Calculated properties

BiTeTh (space group No. 129) was studied in r²SCAN+rVV10, where its shear modulus G equals 32 GPa and its Young's modulus E equals 83 GPa.

Within r²SCAN, B2 NiAl (space group Pm-3m) is found to have a shear modulus G of 84 GPa and a Young's modulus E of 219 GPa. Experiment gives it a shear modulus of 71.5 GPa (B2, 298 K) and a Young's modulus of 206 GPa (B2).

magnesium aluminate spinel was studied in r²SCAN, where its shear modulus G equals 106.9 GPa and its Young's modulus E equals 272 GPa. Experiment gives MgAl2O4 (Fd-3m) a shear modulus of 106 GPa (294 K, impulse excitation of vibration) and a Young's modulus of 260 GPa (spinel, typical, dense ceramic).

Within r²SCAN, vacancy-ordered double perovskite potassium hexabromostannate (space group No. 225) is found to have a shear modulus G of 7 GPa and a Young's modulus E of 18 GPa.

Within r²SCAN, marcasite-type sodium superoxide is found to have a shear modulus G of 11.3 GPa and a Young's modulus E of 31 GPa.

Within r²SCAN, AuLu3O (space group No. 221) is found to have a shear modulus G of 70 GPa and a Young's modulus E of 174 GPa.

ReScZn (space group No. 160) was studied in r²SCAN, where its shear modulus G equals 53 GPa and its Young's modulus E equals 141 GPa.

Within r²SCAN+rVV10, hessite (silver telluride) is found to have a shear modulus G of 13.5 GPa and a Young's modulus E of 36.3 GPa.

Within r²SCAN, ClLa4LuS4 (space group No. 87) is found to have a shear modulus G of 35 GPa and a Young's modulus E of 91 GPa.

Within r²SCAN+U, yttrium chromite (space group No. 62) is found to have a shear modulus G of 106 GPa and a Young's modulus E of 272 GPa.

FeNi2Ta6 (space group No. 140) was studied in r²SCAN, where its shear modulus G equals 74.5 GPa and its Young's modulus E equals 202 GPa.

Within GGA-PBE, B2Ir2Tm (space group No. 70) is found to have a shear modulus G of 52 GPa and a Young's modulus E of 144 GPa.